Simulation summary

SrSbO$_{2}$Cl (#63) | rev-vdW-DF2 | calculated band gap: 3.17 eV
Zn$_{3}$BeSe$_{4}$ (#160) | HSE06 | calculated band gap: 2.83 eV
Pb(SeH)I (#186) | an optimally tuned hybrid with spin-orbit coupling | calculated band gap: 2.25 eV
ordered Sn$_{0.25}$Si$_{0.75}$O$_{2}$ (#154) | HSE06 | calculated band gap: 5.56 eV
LaBi$_{5}$O$_{9}$ (#8) | DD-r2SCANH with spin-orbit coupling | calculated band gap: 2.43 eV
Au2SiO3 (P212121) | G0W0 with spin-orbit coupling | calculated band gap: 3.08 eV
BaZnPF (#129) | r2SCAN+rVV10 | calculated band gap: 0.71 eV
Ba$_{3}$As$_{2}$P (#189) | HSE06 | calculated band gap: 0.99 eV
WMo$_{2}$O$_{6}$ (#14) | r2SCANh | calculated band gap: 0.00 eV
Sr3Zr2O7 (I4/mmm) | DD-RSH-CAM with spin-orbit coupling | calculated band gap: 6.13 eV
chalcopyrite BeGeP$_{2}$ | an optimally tuned hybrid with spin-orbit coupling | calculated band gap: 1.64 eV
Bi$_{4}$O$_{7}$ (#2) | HSE06 | calculated band gap: 2.19 eV; vs lab value: band gap 1.89 eV (optical gap quoted from earlier work)
FeIr (R-3m) | r2SCAN | calculated band gap: 0.00 eV
ordered Mg$_{0.2}$Hg$_{0.8}$Te (#82) | HSE06 with spin-orbit coupling | calculated band gap: 0.34 eV
AcN (Fm-3m) | HSE06 | calculated band gap: 0.50 eV
Hg$_{2}$GeSe$_{4}$ (#82) | r2SCANh | calculated band gap: 1.32 eV; vs lab value: band gap 1.17 eV (powder, UV-vis diffuse reflectance)
CaInBr$_{3}$ (#63) | HSE06 | calculated band gap: 3.87 eV
Cu$_{2}$ZnSiSe$_{2}$S$_{2}$ (#5) | HSE06 | calculated band gap: 2.42 eV
ordered In$_{0.5}$Al$_{0.5}$N (#156) | HSE06 | calculated band gap: 2.09 eV; vs lab value: In0.5Al0.5N (alloy, wurtzite, P63mc): optical gap 2.56 eV (film, sputtered on sapphire, degenerate n-type 10^20-10^21 cm-3, Burstein-Moss shifted)
As1 Ba2 Br1 (R-3m) | HSE06 | calculated band gap: 1.85 eV
Cr$_{3}$MnAl$_{2}$ (#123) | r2SCAN | calculated band gap: 0.00 eV
LiScSeS (P3m1) | r2SCAN | calculated band gap: 2.01 eV
BiScO$_{4}$ (#109) | HSE06 | calculated band gap: 1.52 eV
scheelite hafnium germanate | HSE06 | calculated band gap: 6.24 eV
ZnAlAsS (#160) | r2SCAN | calculated band gap: 0.00 eV
In$_{2}$GeS (#122) | G0W0 with spin-orbit coupling | calculated band gap: 0.49 eV
B20 osmium monosilicide | HSE06 | calculated band gap: 1.14 eV; vs lab value: band gap 0.34 eV (cubic FeSi type, 300 K)
Ga$_{4}$SnSb$_{2}$Te (#121) | HSE06 | calculated band gap: 0.79 eV
AlSbCl8 (Cmcm) | HSE06 | calculated band gap: 2.52 eV
langasite-type SNGS | DD-r2SCANH with spin-orbit coupling | calculated band gap: 6.96 eV
PbZn$_{2}$SiN$_{4}$ (#31) | HSE06 | calculated band gap: 1.49 eV
PbZrO$_{4}$ (#88) | HSEsol | calculated band gap: 3.25 eV